| Crystal | Symmetry | System | Method | Remark | Result | experimental value |
|---|---|---|---|---|---|---|
| TiAl2MgO6 | R3 | - | r2SCAN+U | - | theoretical direct band gap 4.03 eV | - |
| Be8Cu3Co | R3m | - | DFT-r2SCAN | - | theoretical density 5.12 g/cm³; energy relative to the most stable decomposition products 32 meV/atom; cohesive energy per atom 4.04 eV atom⁻¹; N(EF) 0.26 per eV per atom | - |
| V18Te17 | P-6m2 | - | r2SCAN+rVV10 | - | net magnetic moment μ 0.00 μB/atom | - |
| Li3Pr2B3O9 | P21/c | (100) slab | DFT-r2SCAN | - | surface formation energy 0.88 J/m2 | - |
| Ti21Sc6C26 | Fm-3m | interstitial hydrogen | DFT-r2SCAN | - | H binding energy (one added atom) 1.60 eV; lattice volume expansion due to a single hydrogen interstitial -0.5 Å3; change in total magnetic moment of the cell on adding one H atom -0.97 μB | - |
| CrSr2GeO6 | Fm-3m | - | r2SCAN+U | - | theoretical direct band gap 0.35 eV | - |
| NaCl-type LuN | - | - | DFT-r2SCAN | - | formation enthalpy -2.07 eV atom⁻¹ | formation enthalpy -1.76 eV/atom (rock salt) |
| CuTe | P3m1 | - | DFT-r2SCAN | - | V/N 24.2 Å^3/atom | CuTe (Pmmn): volume 22.45 Å³/atom (diffraction) |
| cubic As4O6 | - | - | DFT-r2SCAN | - | net magnetic moment μ 0.00 μB/atom | - |
| WKO3 | Pm-3m | - | r2SCAN+rVV10, harmonic | - | min. optical phonon freq. at Γ (DFT-r2SCAN, neg. if imag.) 198 cm^-1; max. phonon frequency at q = 0 (r2SCAN, without NAC) 618 cm^-1; lowest wavenumber of the cell-doubling phonons calculated with r2SCAN (negative if imaginary) 102 cm^-1; frequency of the most unstable phonon mode from r2SCAN (negative, or 0 if all modes are stable) 0 cm^-1; max. phonon freq. (r2SCAN) 840 cm^-1; ⟨ωph⟩ (r2SCAN) 357 cm^-1 | - |
| LuLaSiO5 | P21/c | - | DFT-HSE06 | - | theoretical energy band gap 6.26 eV | - |
| Ca3CdO4 | C2/m | - | DFT-HSE06 | - | theoretical energy band gap 4.27 eV | - |
| NbTi4C4N | I4/m | Cu in dilute solid solution | DFT-r2SCAN | - | enthalpy of solution of Cu 2.88 eV; copper solution energy E_sol at saturation 2.88 eV; volume change per Cu solute atom 8.6 Å3; ΔH_sol(saturation) − ΔH_sol(elemental reference) 0.00 eV | - |
| Mg3Te2Se | Cc | - | HSEsol | - | theoretical direct band gap 3.13 eV; theoretical band-gap energy (incl. SOC) 2.90 eV; theoretical density 3.70 g/cm³; energy relative to the most stable decomposition products 20 meV/atom | - |
| InNaSe | Cmcm | - | DFT-r2SCAN | - | bulk modulus 31 GPa | - |
| SnInTi2C | P3m1 | - | DFT-r2SCAN | - | net magnetic moment μ 0.00 μB/atom | - |
| Al4CO4 | Cc | - | the study of doping limits (r2SCAN, against HSE06's band edges) | - | p-type pinning energy relative to the VBM 1.47 eV; n-type doping limit below the conduction band minimum -0.24 eV | - |
| La3Si6N11 | P4bm | (111) slab | DD-RSH-CAM, as a correction to r2SCAN | from the mean of two faces 1.3 eV apart | ionisation energy (DD-RSH-CAM) 5.74 eV; depth of the DD-RSH-CAM conduction band minimum below the vacuum level 0.85 eV | - |
| InAg2Sc | Fm-3m | - | DFT-r2SCAN | - | theoretical density 8.15 g/cm³; energy relative to the most stable decomposition products -34 meV/atom; cohesive energy per atom 3.38 eV atom⁻¹; N(EF) 0.38 per eV per atom | - |
| Zn3LiS3Cl | Pmn21 | - | DFT-HSE06 | - | theoretical direct band gap 3.69 eV | - |
| AcCa2PI4 | P3m1 | - | DFT-r2SCAN | - | net magnetic moment μ 0.00 μB/atom | - |
| Ir2Nd2O7 | Imm2 | - | DFT-r2SCAN | 4f moments left out | maximum atomic magnetic moment μ_max 0.34 μB; μ_0M_s 0.00 T; absolute spin polarisation at the Fermi level 0.00 % | Ir2Nd2O7 (pyrochlore, Fd-3m): ordered moment 2.4 μB (powder, for Nd, neutron scattering) |
| TlBi4S7 | P-3m1 | (0001) surface | r2SCAN+rVV10 | - | surface formation energy 0.15 J/m2 | - |
| ordered HfGe0.375Si0.625O4 | P-4 | - | DFT-r2SCAN | - | bulk modulus 250 GPa | - |
| wittichenite (Cu3BiS3) | - | - | DFT-r2SCAN | - | net magnetic moment μ 0.00 μB/atom | - |
| ThCr2Si2-type Ir2SmSi2 | - | - | DFT-r2SCAN | - | theoretical density 11.72 g/cm³; energy relative to the most stable decomposition products -97 meV/atom; N(EF) 0.38 per eV per atom | - |
| La2C3N6 | R-3c | - | DFT-HSE06 | - | V/N 19.3 Å^3/atom | - |
| BiPbLa2 | Pmmn | (001) slab | RPBE | on the La side of (001), next to La | E_ads(dissociated N2, adjacent fragments, RPBE) -0.84 eV | - |
| SiB3 | Imma | Al on Si's site | the study of a defect (r2SCAN, along one configuration coordinate) | - | defect electron-phonon coupling strength (Huang-Rhys S) 2.1; width of the acceptor-related luminescence band at room temperature 0.32 eV | - |
| CaLaAl2O5F | Pmma | - | DFT-r2SCAN | - | theoretical density 5.21 g/cm³; energy relative to the most stable decomposition products 59 meV/atom; cohesive energy per atom 6.38 eV atom⁻¹ | - |
| HgCuTeBr | Pmma | - | HSE06+D3 | - | theoretical direct band gap 1.97 eV; theoretical band-gap energy (incl. SOC) 1.99 eV; theoretical density 7.01 g/cm³; energy relative to the most stable decomposition products 43 meV/atom | - |
| Sn3LiNa2N3 | Cmc21 | - | DFT-HSE06 | - | theoretical direct band gap 1.90 eV | - |